1. BiV2O4 (space group Cc): r²SCAN (remark: the magnetic order is undecided) net magnetic moment 0.30 μB per atom
2. Ca17CuMo5O36Re (space group P1), (1-12) slab: r²SCAN surface energy 1.00 J/m²
3. CsCuSiS3 (space group P21/c): r2SCAN+rVV10 net magnetic moment 0.00 μB per atom
4. Ni3RhTe8 (space group R-3), (10-11) slab: r²SCAN surface energy 0.35 J/m²
5. ordered MgTe0.0625Se0.75S0.1875 (space group P63/mmc): r²SCAN density 3.97 g/cm³, energy above competing phases 46 meV/atom, cohesive energy 3.59 eV/atom
6. HfSb (space group Cmcm): r²SCAN formation energy -0.41 eV per atom
7. In3AsSe3 (space group Pmn21): G₀W₀@r2SCAN (with r2SCAN's spin-orbit coupling added) computed least direct gap by G0W0 with spin-orbit coupling 1.22 eV, computed excess of the least direct gap over the band gap by G0W0 with spin-orbit coupling 0.02 eV
8. Al12Ir13Si16 (space group Pm-3m), neutral iridium vacancy: GGA-PBEsol change of the net moment by a vacancy 0.00 μB
9. As2S9 (space group R32): r2SCAN+rVV10, without spin-orbit coupling, over all directions mean electron effective mass 1.45 electron masses
10. AsInMg (space group P21/m): r²SCAN density 4.90 g/cm³, energy above competing phases 116 meV/atom, cohesive energy 2.74 eV/atom, states at Fermi level 0.02 per eV per atom
11. Ni3In2Al2 (space group I4/mmm), (001) surface, no spin: r²SCAN surface energy 0.48 J/m²
12. KAgSc2V4O14 (space group P2): HSE formation energy -2.60 eV per atom
13. AlLa2N3 (space group C2/c): r²SCAN shear modulus 66 GPa, Young's modulus 171 GPa
14. Cu3Ir8Li4Sb4Sc3Sn6Zr7 (space group Cm): r²SCAN volume 18.5 Å³ per atom
15. LuNb3O6 (space group P6322): r²SCAN bulk modulus 172 GPa
16. ordered Ga0.5Al0.5O (space group R-3m): r²SCAN density 5.19 g/cm³, energy above competing phases 97 meV/atom, cohesive energy 5.44 eV/atom, states at Fermi level 0.01 per eV per atom
17. Ca2Ge4Zr3 (space group P21/c): GGA-PBEsol shear modulus 55 GPa, Young's modulus 137 GPa
18. GeIrRuTe3 (space group Pca21), (001) slab, slab: large: RPBE adsorption energy of OH by RPBE 0.44 eV, adsorption energy of OOH by RPBE 3.70 eV, adsorption energy of OH less that of OOH by RPBE -3.25 eV
19. Li3SrAlO4 (space group P-1): an estimate of Ce³⁺'s light (PBEsol ΔSCF and a learned potential's force constants) estimated Stokes shift of Ce³⁺ 0.20 eV, estimated width of each of Ce³⁺'s two emission bands at 300 K 182 meV
20. Li6CuAl2 (space group R-3m), (22-43) surface: r²SCAN surface energy 0.74 J/m²
21. O3Zr2 (space group P-4m2): r²SCAN lowest plasma frequency of any direction 1.56 eV, highest plasma frequency of any direction 2.27 eV, plasma frequency along a 2.27 eV, plasma frequency along b 2.27 eV, plasma frequency along c 1.56 eV, root-mean-square Fermi velocity 3.69 10⁵ m/s
22. alpha-BaO8P2Ti: r2SCAN+rVV10 net magnetic moment 0.00 μB per atom
23. alpha-B3O6Tb, (10-1) slab: r²SCAN (remark: 4f levels left out) ionization potential 6.80 eV
24. Pd12Ta (space group Im-3), (110) slab: RPBE (remark: on the first side of (110), C next to Pd, O to Pd and Ta) barrier to splitting gaseous CO2 in RPBE 0.92 eV, transition-state energy for splitting CO2 in RPBE 0.90 eV, energy of CO2's fragments side by side in RPBE -0.09 eV